formula, space group, system, measured, functional, remark, result
AlIn₂Sb₂As, "P3m1, #156", "(112̄0) slab, 6.6 Å film", -, LDA, -, ionisation energy 4.99 eV
Na2LiN3O6, Imm2, -, -, PBEsol, doubtful, directionally averaged hole effective mass (harmonic mean) 4.096 mₑ
Zr₂CN, "R3̄m, #166", "chlorine replacing carbon, 1 in 8", -, r2SCAN+SOC, doubtful: it includes the strain energy of another functional's geometry, substitution energy E_sub 1.23 eV
ZnAgPt₂, "Pmmm, #47", "neutral platinum monovacancy, under +1% of biaxial strain in the (100) plane ({100} on the underlying tetragonal axes), 32-atom cell, from the pure elements", -, PET-MAD-S 1.6 (machine-learned potential), -, E_form 0.93 eV
rhombohedral elemental antimony, -, "neutral boron interstitial, 32-atom cell", -, PBEsol, -, density of electronic states g(E) within roughly 0.4 eV on either side of the Fermi level 0.380 states/eV per atom
PtNiCo₂Nb₂Si₄, "C222, #21", -, -, PBE, -, density of electronic states g(E) within roughly 0.4 eV on either side of the Fermi level 0.612 states/eV per atom; spin polarization around the Fermi energy 1.34 %; largest local magnetic moment (spin contribution) 0.161 Bohr magnetons
SnHfS₂Se₂, "Pm, #6", -, -, PET-OMat-S+D3(BJ) (machine-learned potential), -, B_0 34 GPa
ordered Cd₀.₅Hg₀.₅Te, "R3m, #160", "neutral mercury monovacancy (site 1 of 2), 32-atom cell, from the pure elements", -, PBE+D3, doubtful: it includes the strain energy of another functional's geometry, E_form 1.22 eV
B2 NiAl, Pm-3m, "(110) surface, 6.1 Å film", "work function = 4.81 eV (CsCl structure (B2), (110) face, photoemission low-energy cutoff)", PBE, -, work function Φ 4.72 eV
ZnSnBr6, R3, -, -, PET-OMAD-S+D3(BJ) (machine-learned potential), -, elastic stiffness coefficient c44 7.73 GPa; Poisson's ratio (Voigt–Reuss–Hill average) 0.255
TaZrC₂, "P4/mmm, #123", "(110) slab, 6.8 Å film", -, PBE, -, calculated E_gap 0.00 eV
hcp elemental ruthenium, "P6₃/mmc, #194", "(101̄0) slab, 11.8 Å film", -, PBE, -, density of electronic states g(E) within roughly 0.2 eV on either side of the Fermi level 1.207 states/eV per atom
ordered NbW₀.₅Mo₀.₅Se₄, "Pmm2, #25", -, -, revTPSS, -, density of electronic states g(E) within roughly 0.4 eV on either side of the Fermi level 0.410 states/eV per atom
ordered Sn₀.₁₂₅Si₀.₃₇₅Ge₀.₅, "Amm2, #38", "neutral antisite silicon on the tin sublattice, under -2% of biaxial strain in the (001) plane, 32-atom cell, from the pure elements", -, vdW-DF-C09, doubtful: it includes the strain energy of another functional's geometry, E_form -0.42 eV
ordered BiSbSe₁.₅Te₁.₅, -, "iodine replacing tellurium (site 2 of 3) in a sheet, 1 in 6", -, SevenNet-0+D3(BJ) (machine-learned potential), -, substitution energy E_sub -0.63 eV
CuInO₂ (copper indium oxide), "R3m, #160", "(112̄0) slab, 6.9 Å film", -, PBEsol, -, conduction band minimum below the vacuum level 4.63 eV
Heusler GaPd₂Li, -, "neutral palladium monovacancy, 32-atom cell, from the pure elements", -, PBE, doubtful: it includes the strain energy of another functional's geometry, E_form 1.18 eV
NiCoSi₄, "R3̄m, #166", "(112̄0) slab, 7.6 Å film", -, PBE, -, specific surface energy 1.48 J m⁻²
Pt2GeSi, -, "(100) film, about 7 Å thick ({110} on the underlying tetragonal axes), with Zr for the outermost Ge", -, PBEsol, -, density of electronic states g(E) within roughly 0.2 eV on either side of the Fermi level 0.392 states/eV per atom
NiPtK₄, "R3̄m, #166", -, -, PBEsol, -, calculated E_gap 0.00 eV
Al₄CuRh, "I422, #97", -, -, PBEsol, -, density of electronic states g(E) within roughly 0.4 eV on either side of the Fermi level 0.420 states/eV per atom
NaCl-type lutetium monobismuthide, -, "(001) slab, 12.3 Å film", -, r2SCAN, -, density of electronic states g(E) within roughly 0.2 eV on either side of the Fermi level 0.089 states/eV per atom
ordered Al₀.₇₅Ga₀.₂₅N, "Pm3̄m, #221", -, -, MACE-MPA-0 (machine-learned potential), -, AlN–GaN mixing energy (Fm3̄m endmembers as reference) 50.59 meV/atom
VMoS₄, "P6̄m2, #187", "neutral sulfur monovacancy (next to 3 V), 24-atom cell", -, PBE+D3(BJ), -, average outward breathing displacement of the defect's nearest neighbours 0.188 Å; maximum host-atom displacement 0.521 Å